Calculations on monoclinic InSb2Se4Br (C2/m, No. 12) with revPBE+D3 yield a mean atomic volume of 26.4 Å³ per atom. In experiments on it, the volume is 27.35 Å³/atom (293 K, diffraction).

Calculations on cubic LaIn3 (Pm-3m, No. 221) with PBE0 yield a characteristic Debye temperature Θ of 236 K. Measurements on LaIn3 (Pm-3m) find a Debye temperature of 170 K (AuCu3 type, calorimetric, fit to heat capacity over 7-300 K).

With r²SCAN, we obtain for β-brass (CuZn) a longitudinal sound velocity of 4.69 km s⁻¹, a transverse elastic wave velocity of 2.16 km s⁻¹ and a characteristic Debye temperature Θ of 281 K. Experimentally, it has a Debye temperature of 299 K.

Calculations on hexagonal PrNi5 (P6/mmm, No. 191) with vdW-DF2 (remark: 4f moments left out) yield a spin moment of nickel of 0.37 μ_B.

With r2SCAN0, we obtain for holmium orthoferrite (HoFeO3) a mean atomic volume of 10.9 Å³ per atom. In experiments on it, the volume is 11.22 Å³/atom (diffraction).

Calculations on alpha-NaFeO2-type KBiSe2 (r2SCAN+rVV10 optimized structure) with HSE yield a calculated minimum vertical gap between the valence and conduction bands of 2.10 eV. When KBiSe2 (alloy, Fm-3m) is measured, the band gap is 0.84 eV (diffuse reflectance).

With revPBE, we obtain for half-Heusler titanium cobalt antimonide (F-43m, No. 216) a cell length a of 5.924 Å. When it is measured, a = 5.883 Å (C1b half-Heusler, X-ray powder diffraction).

Calculations on B2 caesium chloride with PBE0 (remark: of the electrons alone, at long wavelengths) yield a refractive index of 1.62 and a birefringence Δn of 0.000. In the lab, CsCl (Pm-3m) shows a refractive index of 1.606 (cubic, single crystal, at 10000 nm, 298 K).